Task: estimate the GFN1-xTB (tight binding) result for Pb1 Te1 in Fm-3m, No. 225 (4 GPa).
Answer: polycrystalline shear modulus in the Voigt-Reuss-Hill approximation 51.44 GPa, Young's modulus (Voigt–Reuss–Hill average) 133.9 GPa, elastic stiffness coefficient c11 364.1 GPa, elastic stiffness coefficient c12 -12.93 GPa, elastic stiffness coefficient c44 12.51 GPa and Poisson's ratio (Hill) 0.302
Experiment gives Pb1 Te1 (Fm-3m) at ambient pressure a shear modulus of 22.6 GPa, a C11 of 108 GPa (303.2 K, measured by Houston et al.) and a C44 of 13.43 GPa (single crystal, 303.2 K). Experiment gives Pb1 Te1 (altaite, Fm-3m) at ambient pressure a C12 of 7.7 GPa (298 K). Experiment gives Pb1 Te1 (cubic, Fm-3m) at ambient pressure a Young's modulus of 56 GPa (polycrystal, 293 K, isotropic average from single-crystal data) and a Poisson's ratio of 0.27 (293 K, polycrystal average from single-crystal data).

Q: What does PBEsol give for Al4 Sr1 in I4/mmm, No. 139 (-1.5% (110) biaxial strain)?
A: The lattice parameter a is 4.402 Å, the c-axis length is 11.03 Å, the crystallographic density D_x is 3.039 g cm⁻³, the mean distance to the closest neighbouring atom is 2.749 Å, the min. Al–1NN distance is 2.557 Å and the d_max from Al to its first coordination shell is 2.652 Å.
Experimentally, unstrained Al4 Sr1 (I4/mmm) has a = 4.489, c = 11.276 Å (single crystal, 293 K, single-crystal X-ray diffraction) and a density of 2.948 g/cm³ (X-ray density).

Q: What does PBEsol give for beta-quartz SiO2 ((11-20) in-plane biaxial strain of -3.6%, no out-of-plane cell relaxation)?
A: The calculated lowest direct bandgap is 5.948 eV.
Experiment gives unstrained SiO2 (P42/mnm) an optical gap of 8.75 eV (single crystal, 290 K, optical absorption threshold).

Task: estimate the r²SCAN result for Ti2CN in Pmm2 (+1.6% uniaxial strain along [010]).
Answer: V/N 10.4 A^3/atom